Simulation summary

We ran HSE06 on Cd6S5Se (C222) and found that its calculated band gap is 1.97 eV.
Measurements on Sb2S2Se (alloy, Pnma) find a band gap of 1.42 eV (film, optical transmission). When Sb2S2Se (Immm) is calculated with mBJ, the calculated band gap is 0.28 eV.